crystal & space group & system & expt. & theory & remark & result \\
\hline
AlIn$_{2}$AsSb$_{2}$ & Imm2 & at 3 GPa & - & LDA & - & calculated energy gap 0.4 eV \\
VHf2NbC4 & Pmmm & -3% biaxial strain in the (001) plane, other dimensions held & - & MACE-MPA-0 (machine-learned potential) & - & ΔE vs. the undeformed cell 45.99 meV/atom; average in-plane stress (tensile positive) -23.04 GPa \\
hexagonal GaTe & P63/mmc & - & GaTe (C2/m): formation enthalpy -78.8 kJ/mol, or -0.40835 eV/atom (298 K, calorimetry) & LDA & doubtful: it includes the strain energy of another functional's geometry & formation enthalpy -0.3 eV/atom \\
Sn$_{2}$Cs$_{2}$Cl$_{3}$Br$_{3}$ & P4mm & - & CsSnCl1.5Br1.5 (alloy, Pm-3m): band gap 2.26 eV (diffuse reflectance) & HSE06@PBE & - & calculated min. direct gap 1.111 eV \\
marcasite-type RuAs$_{2}$ & Pnnm & - & - & PET-OMAD-S (machine-learned potential) & - & incompressibility 149 GPa \\
SnO & - & sheet & - & HSE & - & IP 6.0 eV \\
GaAl$_{2}$InAs$_{3}$Sb & P1 & P1 order with 58% unlike pairs & - & r²SCAN & - & electron band mass 0.08 m0 \\
ZrHfCaBaO$_{6}$ & I$\bar{4}$ & +0.5% biaxial strain in the (100) plane & - & r²SCAN & - & unit-cell edge length c 8.386 Å; density 6.492 g/cc; mean nearest-neighbour (NN) spacing 2.192 Å; min. Hf–1NN distance 2.078 Å; maximum first-shell Hf–neighbour separation r$_{max}$ 2.085 Å; lattice strain perpendicular to the (100) planes -0.374 % \\